Computed values

Formula; Space group; Case; Method; Remark; Highest phonon wavenumber at q = 0 (without LO–TO splitting) [cm-1]; measured
triclinic In₂MgSeS₃; P1, triclinic; -; r²SCAN; without LO-TO splitting; 344; -
orthorhombic Cd₄BeSeTe₄; Imm2, orthorhombic; -; GGA-PBEsol; without LO-TO splitting; 412; -
trigonal intermetallic CaScCu₂Pb₂; P3̄m1, trigonal; -; r²SCAN; without LO-TO splitting; 207; -
trigonal intermetallic Pt₃CuAl₂; P3m1, trigonal; (0001) plane strained biaxially by +1.2%; GGA-PBEsol; without LO-TO splitting; 392; -
scheelite-type strontium tungstate; -; +1.5% [110] uniaxial strain, lateral dimensions fixed; r²SCAN; without LO-TO splitting; 929; unstrained SrWO4 (I41/a): highest zone-centre phonon 921 cm⁻¹ (room-temperature Raman scattering)
AgCuIn2Se4; I-4; +4.5% shear strain between [001] and [100]; GGA-PBEsol; without LO-TO splitting; 210; -
orthorhombic intermetallic LaPdCu₄; Cmmm, orthorhombic; -; r²SCAN; without LO-TO splitting; 259; -
MgHgZn2S4; R3m; +2.4% biaxial strain in the (0001) plane, other dimensions held; PET-MAD-S 1.6+D3(BJ) (machine-learned potential); without LO-TO splitting; 369; -
Ir2PtNi; I-4m2; -; HSE06; without LO-TO splitting; 237; -
cubic platinum zinc silver antimonide PtZnAgSb; F4̄3m, cubic; -; GGA-PBEsol; without LO-TO splitting; 121; -
ZrGeO4; I41md; -; HSE06; without LO-TO splitting; 837; ZrGeO4 (I41/a): highest zone-centre phonon 802 cm⁻¹ (powder, Raman spectroscopy)
tetragonal Ca₃PN₃; P4/mmm, tetragonal; fixed Ca₃BN₃ cell; GGA-PBEsol; without LO-TO splitting; 1073; -
orthorhombic barium copper oxide BaCu₂O₃; Cmmm, orthorhombic; -; r²SCAN; without LO-TO splitting; 603; -
monoclinic bismuth sulfide bromide; P2₁/m, monoclinic; -; MACE-MPA-0+D3(BJ) (machine-learned potential); without LO-TO splitting; 270; BiSBr (Pnma): highest zone-centre phonon 286.7 cm⁻¹ (Raman spectroscopy)
CsInCl3; Fm-3m; -; GGA-PBEsol; without LO-TO splitting; 244; CsInCl3 (charge-ordered distorted double perovskite, I4/m): highest zone-centre phonon 279 cm⁻¹ (295 K, Raman spectroscopy)
orthorhombic intermetallic VCu₂; Immm, orthorhombic; -; GGA-PBEsol; without LO-TO splitting; 266; -